Crystal	Space group	System	Theory	Remark	Result	observed
CaMgTi₂P₄	P4/mmm	-	PBE	-	electronic DOS in a window of about ±0.2 eV centered on the Fermi energy 0.327 states/eV per atom; G_VRH 50.50 GPa; Young's modulus (Voigt–Reuss–Hill average) 127.6 GPa; second-order elastic constant C11 193.0 GPa; second-order elastic constant C12 33.81 GPa; second-order elastic constant C13 36.86 GPa	-
KZn₁₃	Fm3̄c	-	BLYP	-	electronic DOS in a window of about ±0.4 eV centered on the Fermi energy 0.166 states/eV per atom	-
CaCl₂	P4₂/mnm	at 6 GPa	SCAN	-	average electron effective mass 0.78 mₑ	-
Mg₂CdZn₃O₆	P3m1	biaxially strained by +2.4% in the (112̄0) plane	PBEsol	-	length of lattice vector a 3.092 Å; unit cell dimension c 15.39 Å; density ρ 6.032 g/cm3; average nearest-neighbor distance ⟨dNN⟩ 2.146 Å; minimum first-shell coordination distance d_min of Mg 2.114 Å; longest center-to-vertex distance in the Mg coordination polyhedron 2.169 Å	-
KAsCO	R3m	-	LDA	-	lowest ω_opt(Γ) (< 0 if imaginary) 58.72 cm⁻¹	-
YPt₂AlP	P4/nmm	-	PBEsol	-	average volume per atom 18 Å3/atom	-
NaBiTi₂O₆	P4mm	at 8 GPa	LDA	-	relative volume variation -5.452 %	-
CoCuZn₄Hg₄	Cmm2	uniaxial strain ε = -1.2% along [100]	SevenNet-0 (machine-learned potential)	-	average volume per atom 21 Å3/atom	-
In₂GaAs₃	P3m1	+4.5% biaxial strain parallel to (0001), zero out-of-plane strain	HSE06	-	calculated lowest direct bandgap 0.298 eV	-
KNbO₂S	P4mm	biaxially strained by +1.5% in the (001) plane	PBE	-	strain perpendicular to the (001) plane -1.957 %	-
ordered In₀.₅Al₀.₅Sb	Cm	biaxially strained by -1.5% in the (010) plane	PBEsol	-	longest center-to-vertex distance in the Al coordination polyhedron 2.688 Å; strain perpendicular to the (010) plane 1.159 %	-
LiSbS2	C2/c	+0.5% biaxial strain in the (100) plane	PBEsol	-	length of lattice vector a 7.587 Å; unit cell dimension b 7.634 Å; unit cell dimension c 6.682 Å; density ρ 4.037 g/cm3; average nearest-neighbor distance ⟨dNN⟩ 2.615 Å; minimum first-shell coordination distance d_min of Li 2.669 Å	LiSbS2 (C2/c): a = 8.021, b = 7.924, c = 6.699 Å (293 K, powder X-ray diffraction, on the paper's own axes)
Ba₂FeNbO₆	P4/mmm	biaxially strained by +2% in the (001) plane	PBEsol	-	average volume per atom 13 Å3/atom	-
TiSSe	C2/m	-	PBE	doubtful: it includes the strain energy of another functional's geometry	ΔHf -1.2 eV atom⁻¹	-
Ge₂SbGaTe₅	P3m1	uniaxial strain ε = +1.2% along [0001]	AM05	-	electronic DOS in a window of about ±0.2 eV centered on the Fermi energy 0.299 states/eV per atom	-
NiCuAl₂	P4/mmm	uniaxial strain ε = +2% along [001]	r2SCAN	-	electronic DOS in a window of about ±0.2 eV centered on the Fermi energy 0.213 states/eV per atom; Fermi-surface average of vF 9.479 10⁵ m/s; E_strained − E_unstrained 1.181 meV per atom; longitudinal stress in uniaxial tension (+) or compression (−) 1.607 GPa	-